DFT results

Crystal	Space group	System	Functional	Remark	Result	experiment
MnFe3Pt4Ni8	#25	Au(Pt) defect (site 2 of 4), x_Au = 25%	GGA-PBEsol	-	density of states N(E) averaged over approximately EF ± 0.4 eV 0.909 states/eV per atom; spin polarisation near the Fermi level -42.32 %; net spin magnetization integrated over the cell 18.6 μB; highest spin magnetic moment among all atomic sites 3.359 μB	-
CuBS2	#122	Sn(B) defect, substitution level 1/8	HSE	-	computed largest Eg near the Fermi energy 1.357 eV; computed energy gap between occupied and unoccupied states 0.000 eV	undoped CuBS2 (I-42d): band gap = 3.61 eV (powder, UV-Vis diffuse reflectance)
La3ScO6	Cmc21	H substituting for O (site 1 of 4), 1 in 24	GGA-PBEsol	doubtful: the cells may differ in a second way, such as a distortion that only some of them made, so their differences needn't come from the stated change	energy of substitution 5.72 eV	-
ScNiCu(110) slab	#107	11.3 Å thick	HSE	doubtful: it includes the strain energy of another functional's geometry	specific surface energy 1.28 J/m²	-
Mg2ZrIr3	#10	-	LDA	-	density of states N(E) averaged over approximately EF ± 0.4 eV 0.318 states/eV per atom	-
RbAuS2	#63	-	HSE	-	computed min. direct gap 2.433 eV	-
V11W2	#166	Va(W)⁰ defect, 52-atom simulation cell, W-rich chemical potentials	SG4	doubtful: it includes the strain energy of another functional's geometry	formation energy 6.12 eV	-
Zr2NiGe2(001) slab	#12	8.5 Å thick	SG4	-	work function 3.60 eV	-